Computed values

In experiments on HfO2 (phase not stated), the band gap is 5.6 eV. Calculations on HfO2 (P42/nmc) with DFT (r2SCAN) yield a calculated largest energy gap near the Fermi level of 5.292 eV and a calculated E$_{gap}$ (HOMO-LUMO) of 5.292 eV. Calculations on a Sb atom occupying a W lattice site in WSiO$_{4}$ (I$\bar{4}$m2) (1 of 4 replaced) with DFT-PBE yield a M$_{tot}$ per cell of 1 Bohr magnetons. With DFT (LDA), we obtain for a neutral W-on-Te antisite in W2Se3Te (Cm) (24-atom cell) (remark: doubtful) a M$_{tot}$ per cell of 0.394 Bohr magnetons and a largest on-site spin moment of 0.150 Bohr magnetons. With r2SCAN+D3(BJ)-ATM, we obtain for a neutral vacant Mo site in ordered W$_{0.75}$Mo$_{0.25}$S$_{1.75}$Se$_{0.25}$ (P3m1) (48-site supercell, all Δμ = 0 relative to the elemental phases) (remark: doubtful: it includes the strain energy of another functional's geometry) a defect formation energy of 7.0 eV. Calculations on a (010) slab of CoNiGeSi (Pmc2$_{1}$) (5.7 Å slab) with DFT (LDA) yield a DOS within ~0.2 eV of E$_{F}$ of 0.436 states/eV per atom. Calculations on Ge2PBr (Pmn21) with DFT (LDA) yield an average volume per atom of 22 Å³/atom. Calculations on CaMgCl4 (C2/m) with PBE+D3(BJ) yield a Voigt–Reuss–Hill shear modulus of 10.73 GPa, an aggregate Young's modulus Y (VRH) of 27.14 GPa, a mixing energy relative to MgCl$_{2}$ and CaCl$_{2}$ in the P$\bar{3}$m1 structure of 20.97 meV atom⁻¹ and a Poisson's ratio from the Hill-averaged bulk and shear moduli of 0.264. Experimentally, the (110) surface of CdTe (F-43m) has an ionisation energy of 5.79 eV (single crystal, (110) face, 1x1 surface). Calculations on a (110) slab of CdTe (cadmium(II) telluride) (13.8 Å slab) with DFT-PBE yield an ionization energy of 5.2 eV. With DFT-PBE, we obtain for a (10$\bar{1}$0) slab of hexagonal diamond elemental silicon (P6$_{3}$/mmc) (16.7 Å thick hydrogen-passivated film) a surface energy referenced to the bulk and molecular H$_{2}$ of 0.146 J/m². With DFT-PBE, we obtain for an atomically thin sheet of InSbTe$_{2}$Se an E$_{vac}$ − E$_{CBM}$ of 5.2 eV. With WC, we obtain for a Bi atom occupying a Sn lattice site in MgAg$_{2}$SnS$_{4}$ (I$\bar{4}$) (1 of 4 replaced) a calculated largest energy gap near the Fermi level of 0.570 eV and a calculated E$_{gap}$ (HOMO-LUMO) of 0.000 eV. Calculations on T′-La2CuO4 (I4/mmm) with DFT-PBEsol (remark: doubtful: it includes the strain energy of another functional's geometry) yield a ΔH$_{f}$ of -2.8 eV/atom. Calculations on a Pb atom occupying an In lattice site in ordered In$_{0.5}$Ga$_{0.5}$Sb$_{0.5}$As$_{0.5}$ (R3m) (1 of 7 replaced) with DFT (r2SCAN) (remark: doubtful) yield an energy of substitution of 1.1 eV. With DFT (LDA), we obtain for a (10$\bar{1}$0) slab of SrCu$_{4}$As$_{2}$ (R$\bar{3}$m) (4.9 Å slab) a work function of 4.0 eV. Calculations on a neutral Ga vacancy in CuAu-ordered InGaSb2 (P-4m2) (32-atom cell) with DFT-PBE yield a mean outward displacement of first-shell atoms from the defect site of -0.307 Å and a maximum host-atom displacement Δr$_{max}$ of 0.326 Å. With DFT-PBE, we obtain for neutral interstitial H in cadmium gallium oxide spinel (supercell size: 28 atoms) a maximum host-atom displacement Δr$_{max}$ of 0.444 Å. With DFT-PBE, we obtain for a (11$\bar{2}$0) slab of HgInAlO$_{4}$ (R3m) (5.0 Å slab) an E$_{vac}$ − E$_{CBM}$ of 5.0 eV. With DFT-PBEsol, we obtain for Fe$_{3}$PtPdNi (Amm2) a DOS within ~0.2 eV of E$_{F}$ of 0.585 states/eV per atom, a spin polarization near the Fermi level of -47.32 % and a largest on-site spin moment of 2.843 Bohr magnetons. Calculations on MgLaGa (P$\bar{6}$2m) with DFT-PBEsol yield a DOS within ~0.4 eV of E$_{F}$ of 0.499 states/eV per atom. With DFT (r2SCAN), we obtain for a Ga atom occupying a Cd lattice site (site 3 of 3) in Th$_{8}$Cd$_{3}$Cu (P422) (1 of 6 replaced) an energy of substitution of -1.0 eV. Calculations on a P atom occupying a Si lattice site (site 5 of 13) in GeSi$_{13}$ (R3m) (1 of 39 replaced) with DFT (r2SCAN) (remark: doubtful: the k-points may have missed a band edge, or a crossing of bands) yield a calculated largest energy gap near the Fermi level of 0.543 eV and a calculated E$_{gap}$ (HOMO-LUMO) of 0.000 eV. Calculations on the (11-20) surface of MnSb (P63/mmc) (6.0 Å film) with DFT (r2SCAN) yield a work function of 4.4 eV. Calculations on a sheet of InTe (P63/mmc) (1 layer) with HSE06@PBE yield an ionization energy of 5.8 eV. With HSE06@PBE, we obtain for the (001) surface of Zn2As3I (C2/c) (3.9 Å film) a calculated energy gap of 1.8 eV. With DFT-PBEsol, we obtain for a (100) slab of NbPSe (Immm) (5.1 Å slab) a mean nearest-neighbour distance of 2.433 Å, a slab thickness between the outermost nuclei of 4.133 Å and a closest atom–atom distance of 2.202 Å. Calculations on a (001) slab of PbI$_{2}$ (plumbous iodide) (P4$_{2}$/mnm) (4.7 Å slab) with HSE06@PBE yield an ionization energy of 6.6 eV. Calculations on Pt$_{2}$Co$_{3}$Ni$_{3}$ (C2/m) with MACE-MPA-0 (machine-learned potential) yield a Voigt–Reuss–Hill shear modulus of 109.3 GPa, an aggregate Young's modulus Y (VRH) of 281.4 GPa, a highest zone-center phonon frequency of the computed cell of 259.6 1/cm, a mixing energy relative to PtNi$_{3}$ and PtCo$_{3}$ in the Cmmm structure of 3.155 meV atom⁻¹, a Poisson's ratio from the Hill-averaged bulk and shear moduli of 0.287 and a polycrystalline longitudinal elastic wave velocity v$_{l}$ of 5.422 km/s. In experiments on WS2 (monolayer, P63/mmc), the optical gap is 2.0 eV (monolayer, film, photoluminescence). With LAK, we obtain for an atomically thin sheet of 2H-tungsten(IV) sulfide (P6$_{3}$/mmc) (layer count 1) a calculated energy gap of 2.1 eV. Calculations on a neutral O vacancy (site 1 of 2) in ScAl3O6 (R3) (40-atom cell, from the pure elements) with MACE-MPA-0 (machine-learned potential) yield a defect formation energy of 7.3 eV. With PBE0@PBE, we obtain for a (11$\bar{2}$0) slab of ordered Mg$_{0.5}$Cd$_{0.5}$S$_{0.5}$Se$_{0.5}$ (P3m1) (10.4 Å slab) an E$_{vac}$ − E$_{CBM}$ of 3.3 eV. With DFT (r2SCAN), we obtain for ordered PtGe$_{0.375}$Si$_{0.625}$ (Pm) a cell parameter a of 5.663 Å, a b of 7.302 Å and a c of 6.037 Å. With HSE03, we obtain for HfNI (R-3m) a calculated lowest direct band-gap energy E$_{dir}$ of 2.821 eV.